compound & space group & system & functional & result & measured \\
\hline
RhPd & I41/amd & +3% uniaxial strain along [001], other dimensions held & r2SCAN meta-GGA & calculated band gap E_g 0.00 eV & - \\
WC-type zirconium monotelluride & - & - & r2SCAN meta-GGA & a 3.806 Å; c lattice constant 3.868 Å; calculated density 7.487 g cm⁻³; mean distance to the closest neighbouring atom 2.927 Å & a = 3.76, c = 3.86 Å (powder) \\